| crystal | space group | system | functional | remark | result | experiment |
|---|---|---|---|---|---|---|
| TlAgCdSe2 | P3m1 | - | r2SCAN+rVV10 | - | net magnetic moment 0.00 μB per atom | - |
| EuNi4Cu | Cmmm | - | DFT (r2SCAN) | - | net magnetic moment 0.87 μB per atom | - |
| cubic perovskite SrHfO3 | - | - | PBE0 | - | theoretical least direct gap 6.39 eV; density 7.46 g/cm³; energy above competing phases 40 meV/atom | SrHfO3 (Pnma): band gap 6.1 eV (film, spectroscopic ellipsometry); SrHfO3 (perovskite): density 7.74 g/cm³ (from unit-cell volume) |
| IrMoO4 | P-421m | - | DFT (PBE) | - | volume 11.2 Å³ per atom | - |
| Tl2HgF6 | Cmmm | - | DFT (r2SCAN) | - | net magnetic moment 0.00 μB per atom | - |
| Li2CuN | P-3m1 | - | r2SCAN+rVV10 | - | theoretical band gap 0.00 eV | - |
| VSiB | Cmcm | - | a learned potential, which relaxed it where DFT didn't | - | volume, as a learned potential alone relaxes it 9.97 Å³ per atom; formation energy, as a learned potential alone relaxes it -0.530 eV per atom; energy above rivals, as a learned potential alone relaxes it 47 meV per atom | - |
| Li2WO4·H2O | P2/c | - | r2SCAN+rVV10 | - | density 4.69 g/cm³; energy above competing phases 33 meV/atom; cohesive energy 5.04 eV/atom | - |
| LiTaN2 | R-3m | no spin | DFT (r2SCAN) | - | volume 10.4 Å³ per atom | - |
| ScWRe | Imma | - | DFT (r2SCAN) | - | spin polarisation of the current, negative for the minority spin 0.0 % | - |
| Cs2OsO4Cl2 | P-4m2 | - | r2SCAN+rVV10 | - | net magnetic moment 0.00 μB per atom | - |
| UTaO5 | Pma2 | - | r2SCAN+rVV10 | - | mean voltage with Li down to 0.05 V 0.66 V; capacity for Li down to 0.05 V 537 mAh/g; change of volume with Li down to 0.05 V 59 % | - |
| α-PbSnF4 | P4/nmm | - | DFT (r2SCAN) | - | theoretical band gap 3.82 eV | PbSnF4 (fluorite, Fm-3m): band gap 3.5 eV (quenched to room temperature) |
| ErCl3 | C2/m | - | vdW-DF3-opt2 | 4f moments left out | net magnetic moment 0.00 μB per atom | - |
| LiNbVO3 | P63mc | - | DFT (r2SCAN) | - | volume 9.8 Å³ per atom | - |
| Li7Mn2O9 | Cm | - | r2SCAN+U | - | largest atomic moment 2.45 μB; magnetisation 0.24 T; size of the spin polarisation at Fermi level 100 %; lead of parallel spins over the best other order 42 meV per magnetic atom | - |